When the (100) face of HfSiSe (hafnium silicon selenide) (P4/nmm) (t_film = 7.2 Å) is calculated with revTPSS, the E_vac − E_VBM is 4.7 eV.
We ran rVV10 on a sheet of BN (P-6m2) (1 layer) and found that its E_vac − E_VBM is 5.9 eV.
When an ultrathin sheet of ordered W0.5Mo0.5SSe (Cm) (2-layer) is calculated with r2SCAN+D3(BJ) (remark: doubtful), the E_vac − E_VBM is 4.6 eV.
We ran rSCAN on the (11-20) face of NaBiS2 (sodium bismuth disulfide) (R-3m) (t_film = 8.1 Å) and found that its E_vac − E_VBM is 5.0 eV.
We ran r2SCAN+D3(BJ) on a sheet of Sb4SeTe5 (C2/m) (1 layer) and found that its E_vac − E_VBM is 5.0 eV.
When the (111) face of antifluorite dilithium selenide (Fm-3m) (t_film = 10.3 Å) is calculated with HSE06 hybrid DFT, the E_vac − E_VBM is 5.2 eV.
When a (110)-oriented film of GaN (gallium mononitride) (approximately 8 Å thick, with Al on the outermost Ga sites) is calculated with WC, the E_vac − E_VBM is 5.4 eV.
We ran DFT-LDA on an ultrathin sheet of molysite (iron trichloride) (3-layer) (remark: not the ground state) and found that its E_vac − E_VBM is 7.1 eV.
When a (100)-oriented film of GaInO3 (thickness: approx. 13 Å, indexing: ordered cell) is calculated with HSE06@PBE, the E_vac − E_VBM is 7.9 eV.
We ran DFT (PBE) on the (101) face of InTe (indium(II) telluride) (I4/mcm) (t_film = 5.4 Å) and found that its E_vac − E_VBM is 4.6 eV.
When the (001) face of columbite titanium(IV) oxide (t_film = 12.2 Å) is calculated with HSE06 hybrid DFT, the E_vac − E_VBM is 7.9 eV. Experiment gives TiO2 (P42/mnm) an ionisation energy of 7.36 eV (single crystal, (001) face, photoelectron spectroscopy).
We ran DFT-LDA on the (001) face of CaF4Zn (I41/a) (t_film = 5.5 Å) and found that its E_vac − E_VBM is 8.4 eV.
When a neutral Sb antisite on the Bi site in a sheet of BiSbTe3 (35 atoms per supercell) is calculated with PBEsol+D3(BJ), the E_vac − E_VBM is 5.3 eV.
We ran DFT (PBEsol) on a (11-20) film of ScInN2 (about 7 Å thick) and found that its E_vac − E_VBM is 4.6 eV.
We ran PBEsol+D3(BJ) on an ultrathin sheet of tellurobismuthite (dibismuth tritelluride) (2-layer) and found that its E_vac − E_VBM is 5.2 eV. When Bi2Te3 (R-3m) is measured, the ionisation energy is 5.3 eV (photoemission threshold).
When the (11-20) face of 2H-gallium monoarsenide (t_film = 8.0 Å) is calculated with DFT (PBEsol), the E_vac − E_VBM is 5.2 eV. In experiments on GaAs (F-43m), the ionisation energy is 5.56 eV.
When the (100) face of ordered Ga0.5Al0.5P (Pmn21) (t_film = 7.7 Å) is calculated with HSE06@PBE, the E_vac − E_VBM is 6.2 eV.
When the (110) face of zinc-blende boron monophosphide (t_film = 11.2 Å) is calculated with r2SCAN meta-GGA, the E_vac − E_VBM is 5.7 eV.
We ran DFT (PBEsol) on the (11-20) face of AlAsGa2Sb2 (P3m1) (t_film = 6.4 Å) and found that its E_vac − E_VBM is 4.9 eV.
When the (11-20) face of MgSiN2 (magnesium silicon nitride) (P3m1) (t_film = 10.8 Å) is calculated with HSE06@PBE, the E_vac − E_VBM is 5.5 eV.
When the (110) face of orthorhombic tridymite (silicon(IV) oxide) (C2221) (t_film = 13.1 Å) is calculated with DFT (PBEsol), the E_vac − E_VBM is 6.5 eV. When SiO2 (amorphous) is measured, the ionisation energy is 9.4 eV.
When the (010) face of ordered Hf0.5Ti0.5O2 (Pc) (t_film = 10.0 Å) is calculated with DFT (PBEsol), the E_vac − E_VBM is 7.4 eV.
When an ultrathin sheet of ordered GeSe0.5Te0.5 (Pmc21) (2-layer) is calculated with rev-vdW-DF2 (remark: doubtful: the cells may differ in a second way, such as a distortion that only some of them made, so their differences needn't come from the stated change), the E_vac − E_VBM is 4.4 eV.
We ran DFT (PBE) on the (010) face of CCa4I2Te (C2/m) (t_film = 10.4 Å) and found that its E_vac − E_VBM is 2.9 eV.